DFT results

crystal & symmetry & system & theory & remark & result & observed \\
\hline
VCrMo2N4 & P-3m1 & superlattice, 2/2 stacking & DFT-PBE & doubtful & density 7.855 g/cm³; mean distance to the nearest neighbour 2.087 Å; lattice constant a 2.805 Å; lattice constant c 21.77 Å; mean distance from Cr to its 6 nearest neighbours 2.047 Å; mean distance from V to its 6 nearest neighbours 2.072 Å & - \\
BaSrCuO$_2$Br & R3m & periodic 1/1 multilayer & DFT (LDA) & - & density 4.886 g/cm³; mean distance to the nearest neighbour 2.235 Å; lattice constant a 4.086 Å; lattice constant c 28.23 Å; mean distance from Ba to its 3 nearest neighbours 2.487 Å; mean distance from Sr to its 3 nearest neighbours 2.422 Å & - \\
PdIrCo$_4$Pt$_2$ & P2/c & periodic 2/2 multilayer & DFT-PBEsol & - & density 14.94 g/cm³; mean distance to the nearest neighbour 2.590 Å; lattice constant a 4.585 Å; lattice constant b 5.292 Å; lattice constant c 8.610 Å; β of the conventional cell 100.3 ° & - \\
HfSn3Se4S4 & R3m & 1 + 1 superlattice & DFT-r2SCAN & - & density 5.346 g/cm³; mean distance to the nearest neighbour 2.610 Å; lattice constant a 7.574 Å; lattice constant c 18.36 Å; mean distance from S to its 3 nearest neighbours 2.593 Å; mean distance from Se to its 3 nearest neighbours 2.700 Å & - \\
In$_2$Al$_2$PNSb$_2$ & P3m1 & periodic 2/2 multilayer & DFT-PBEsol & - & density 4.864 g/cm³; mean distance to the nearest neighbour 2.327 Å; lattice constant a 4.090 Å; lattice constant c 26.96 Å; mean distance from N to its nearest neighbour 1.860 Å; mean distance from P to its nearest neighbour 2.364 Å & - \\
Sn$_2$Ge$_2$SSe$_3$ & Pm & periodic 4/4 multilayer & rev-vdW-DF2 & - & density 5.432 g/cm³; mean distance to the nearest neighbour 2.623 Å; lattice constant a 4.416 Å; lattice constant b 3.997 Å; lattice constant c 22.57 Å; β of the conventional cell 90.19 ° & - \\
calcite-type MnCO3 & - & - & DFT-PBEsol & not the ground state & density 3.783 g/cm³; mean distance to the nearest neighbour 1.468 Å; lattice constant a 4.756 Å; lattice constant c 15.45 Å; mean distance from Mn to its 6 nearest neighbours 2.174 Å & density = 3.7 g/cm³ (hexagonal, 298 K), a = 4.777, c = 15.66 Å (rhodochrosite, synthetic) \\
hcp Ag & - & - & DFT-PBE & - & density 10.04 g/cm³; mean distance to the nearest neighbour 2.918 Å; lattice constant a 2.918 Å; lattice constant c 4.839 Å; mean distance from Ag to its 12 nearest neighbours 2.933 Å & a = 2.93, c = 4.79 Å (diffraction); Ag (cubic close-packed, Fm-3m): density = 10.5 g/cm³ \\
TiTaWVC$_2$ & Pm & periodic 1/1 multilayer & DFT-r2SCAN & - & density 10.81 g/cm³; mean distance to the nearest neighbour 2.098 Å; lattice constant a 4.765 Å; lattice constant b 3.023 Å; lattice constant c 5.197 Å; β of the conventional cell 90.53 ° & - \\
cesium hexabromotungstate(IV) (Cs2WBr6) & Fm-3m, No. 225 & - & DFT-PBEsol & - & density 5.251 g/cm³; mean distance to the nearest neighbour 2.788 Å; lattice constant a 10.55 Å; mean distance from Br to its nearest neighbour 2.518 Å & a = 10.7 Å (cubic) \\
Co$_2$Ni$_2$Si$_3$Ge & P1 & periodic 2/2 multilayer & DFT-PBE & - & density 6.594 g/cm³; mean distance to the nearest neighbour 2.292 Å; lattice constant a 5.279 Å; lattice constant b 5.883 Å; lattice constant c 6.359 Å; mean distance from Ni to its 10 nearest neighbours 2.535 Å & - \\
Th$_2$N$_2$BrCl & P2$_1$/m & periodic 2/2 multilayer & DFT-r2SCAN & - & density 8.173 g/cm³; mean distance to the nearest neighbour 2.643 Å; lattice constant a 7.361 Å; lattice constant b 4.093 Å; lattice constant c 8.193 Å; β of the conventional cell 90.29 ° & - \\
Hf$_2$Br$_3$Cl$_3$ & P$\bar{6}$2m & - & PBE+D3(BJ) & - & density 5.123 g/cm³; lattice constant a 6.598 Å; lattice constant c 6.045 Å; mean distance from Hf to its 8 nearest neighbours 2.706 Å & - \\
FeCoPd & P3m1 & - & DFT-PBEsol & - & density 9.923 g/cm³; mean distance to the nearest neighbour 2.484 Å; lattice constant a 2.630 Å; lattice constant c 6.178 Å; mean distance from Pd to its 12 nearest neighbours 2.632 Å & - \\
Ti$_2$TaNbSi$_2$Ge$_2$ & Pmm2 & periodic 1/1 multilayer & DFT-PBE & - & density 7.351 g/cm³; mean distance to the nearest neighbour 2.699 Å; lattice constant a 2.968 Å; lattice constant b 8.421 Å; lattice constant c 5.160 Å; mean distance from Ta to its 12 nearest neighbours 2.856 Å & - \\
Fe$_2$MnCoPd$_2$Ni$_2$ & Pmmm & periodic 2/2 multilayer & DFT-PBEsol & - & density 9.621 g/cm³; mean distance to the nearest neighbour 2.550 Å; lattice constant a 3.595 Å; lattice constant b 3.627 Å; lattice constant c 14.71 Å; mean distance from Co to its 12 nearest neighbours 2.559 Å & - \\
CdHgZn$_2$S$_4$ & P3m1 & periodic 2/2 multilayer & DFT-PBEsol & - & density 5.391 g/cm³; mean distance to the nearest neighbour 2.375 Å; lattice constant a 3.940 Å; lattice constant c 26.21 Å; mean distance from Cd to its 4 nearest neighbours 2.488 Å; mean distance from Hg to its 4 nearest neighbours 2.516 Å & - \\
D022 TaGa$_3$ & - & - & DFT-PBE & - & density 10.09 g/cm³; mean distance to the nearest neighbour 2.708 Å; lattice constant a 3.830 Å; lattice constant c 8.752 Å; mean distance from Ta to its 12 nearest neighbours 2.841 Å & a = 3.796, c = 8.704 Å (D022) \\
InAlGaN$_2$Sb & Cm & periodic 1/1 multilayer & DFT-PBEsol & - & density 5.970 g/cm³; mean distance to the nearest neighbour 2.141 Å; lattice constant a 6.128 Å; lattice constant b 12.13 Å; lattice constant c 6.118 Å; β of the conventional cell 117.9 ° & - \\
ZrNbC$_2$ & P4/mmm & - & DFT-PBE & - & density 7.148 g/cm³; mean distance to the nearest neighbour 2.285 Å; lattice constant a 3.252 Å; lattice constant c 4.571 Å; mean distance from C to its 6 nearest neighbours 2.295 Å & - \\
PbGeZn$_2$O$_4$ & P4mm & periodic 2/2 multilayer & rev-vdW-DF2 & - & density 6.140 g/cm³; mean distance to the nearest neighbour 2.068 Å; lattice constant a 3.912 Å; lattice constant c 16.77 Å; mean distance from Pb to its 4 nearest neighbours 2.324 Å; mean distance from Ge to its 4 nearest neighbours 2.170 Å & - \\
Cr3Si-type Mo$_3$Si & - & - & DFT (LDA) & - & density 9.245 g/cm³; mean distance to the nearest neighbour 2.492 Å; lattice constant a 4.842 Å; mean distance from Si to its 12 nearest neighbours 2.707 Å & density = 8.97 g/cm³ (cubic, theoretical density), a = 4.89 Å (cubic) \\
ZrSnSe2S2 & Cm & 1 + 1 superlattice & r²SCAN+D3(BJ) & - & density 4.838 g/cm³; mean distance to the nearest neighbour 2.585 Å; lattice constant a 13.68 Å; lattice constant b 3.726 Å; lattice constant c 6.554 Å; β of the conventional cell 117.4 ° & - \\
Al$_2$B$_2$N$_2$AsP & P3m1 & periodic 1/1 multilayer & DFT-PBE & - & density 3.590 g/cm³; mean distance to the nearest neighbour 1.790 Å; lattice constant a 3.221 Å; lattice constant c 10.79 Å; mean distance from P to its 3 nearest neighbours 2.006 Å; mean distance from As to its 3 nearest neighbours 2.044 Å & - \\
cubic MgRbF$_3$ & - & - & DFT-PBE & - & density 3.953 g/cm³; mean distance to the nearest neighbour 2.232 Å; lattice constant a 4.122 Å; mean distance from Rb to its 12 nearest neighbours 2.915 Å & - \\
Mn$_2$Cu$_2$Cd$_2$AlIn & P4mm & periodic 2/2 multilayer & DFT-PBEsol & - & density 8.230 g/cm³; mean distance to the nearest neighbour 2.687 Å; lattice constant a 2.921 Å; lattice constant c 28.55 Å; mean distance from Al to its 12 nearest neighbours 2.677 Å; mean distance from In to its 12 nearest neighbours 2.830 Å & - \\
Y2Nb2N4SeS & P3m1 & 2 + 2 superlattice & DFT-PBEsol & - & density 5.910 g/cm³; mean distance to the nearest neighbour 2.197 Å; lattice constant a 3.653 Å; lattice constant c 25.81 Å; mean distance from S to its 6 nearest neighbours 2.803 Å; mean distance from Se to its 6 nearest neighbours 2.902 Å & - \\
Sn & Fm$\bar{3}$m & - & DFT-PBE & - & density 7.066 g/cm³; mean distance to the nearest neighbour 3.404 Å; lattice constant a 4.814 Å; mean distance from Sn to its 12 nearest neighbours 3.404 Å & Sn (white tin (tetragonal), I41/amd): density = 7.31 g/cm³ \\
Nb6AlGa & Pm-3 & 1 + 1 superlattice & DFT-PBEsol & - & density 8.054 g/cm³; mean distance to the nearest neighbour 2.612 Å; lattice constant a 5.128 Å; mean distance from Ga to its 12 nearest neighbours 2.875 Å; mean distance from Al to its 12 nearest neighbours 2.858 Å & - \\
Ti$_2$Ni$_2$SiGe & R3m & periodic 1/1 multilayer & DFT-PBEsol & - & density 6.083 g/cm³; mean distance to the nearest neighbour 2.384 Å; lattice constant a 3.926 Å; lattice constant c 19.25 Å; mean distance from Si to its 4 nearest neighbours 2.389 Å; mean distance from Ge to its 4 nearest neighbours 2.421 Å & - \\
AlInGa2SbAs3 & P3m1 & superlattice, 3/3 stacking & DFT-PBE & - & density 4.871 g/cm³; mean distance to the nearest neighbour 2.549 Å; lattice constant a 4.221 Å; lattice constant c 41.61 Å; mean distance from In to its 4 nearest neighbours 2.701 Å; mean distance from Al to its 4 nearest neighbours 2.553 Å & - \\
Ti$_2$TaNbRu$_4$ & P4/mmm & periodic 1/1 multilayer & DFT-PBEsol & - & density 10.88 g/cm³; mean distance to the nearest neighbour 2.648 Å; lattice constant a 3.060 Å; lattice constant c 12.62 Å; mean distance from Nb to its 14 nearest neighbours 2.897 Å; mean distance from Ta to its 14 nearest neighbours 2.867 Å & - \\